First-principles data

crystal & symmetry & case & expt. & method & theoretical bandgap energy [eV] \\
\hline
B2 SrO & - & - & SrO (Fm-3m): band gap 5.77 eV & DD-r2SCANH & 5.32 \\
Hf$_4$CuGa & #97 & - & - & HSE & 0.00 \\
HfZr$_3$Hg$_2$ & #99 & lattice parameters set to HfZr$_3$Pt$_2$ values & - & HISS & 0.00 \\
LaCuAlSi$_2$ & #107 & lattice parameters set to LaPtAlSi$_2$ values & - & HSE & 0.00 \\
LaTaO$_4$ & #15 & - & - & evGW0@r2SCAN & 6.23 \\
SnTiO$_3$ & #11 & lattice parameters set to PbTiO$_3$ values & unstrained SnTiO3 (R-3): band gap 1.82 eV (powder, diffuse reflectance) & r²SCAN & 2.35 \\
AlBN2 & R3m & +1.5% uniaxial strain along [0001], other dimensions held & - & LDA & 2.82 \\
K$_2$TeO$_4$ & #139 & - & - & TM & 1.50 \\
MoWAl & #42 & - & - & HSE & 0.00 \\
β-CoGa & - & under biaxial strain of +1% in the (111) plane & - & N12-SX & 0.00 \\
HfTiSi & #129 & - & - & SCAN & 0.00 \\
SrTiO$_3$ & #148 & - & SrTiO3 (perovskite): band gap 3.2 eV (indirect, approximate) & r²SCAN & 4.13 \\
Sc$_2$SeTe & #194 & - & - & HSE & 0.00 \\
Ir$_3$Au & #65 & lattice parameters set to Pt$_3$Au values & - & GGA-PBEsol & 0.00 \\
CaZnPH & #166 & - & - & HSE & 1.56 \\
ZrInSi$_2$ & #123 & lattice parameters set to ZrInAl$_2$ values & - & HSE & 0.00 \\
Sr$_2$MgSb$_2$ & #36 & uniaxial strain ε = -2.4% along [001] & - & DD-r2SCANH & 1.60 \\
SnTe & #186 & - & SnTe (NaCl type, Fm-3m): band gap 0.18 eV (300 K) & HISS & 0.00 \\
Mg$_3$AlGaSe$_6$ & #160 & uniaxial strain ε = -1.5% along [1$\bar{1}$00] & - & LDA & 0.00 \\
ScNaSSe & #160 & lattice parameters set to ScAgSSe values & - & r2SCAN-L & 1.90 \\
Cs$_2$Pb$_2$I$_5$Br & #38 & - & - & B3LYP & 2.60 \\
YZnAsO & #166 & - & YZnAsO (P4/nmm): band gap 1.9 eV (optical) & r2SCAN0 & 2.34 \\
cubic Sr$_2$Si & - & +1.6% equibiaxial strain in (001), other strain components zero & - & HSE & 0.78 \\
NbRu$_5$Al$_4$ & #123 & - & - & vdW-DF3-opt2 & 0.00 \\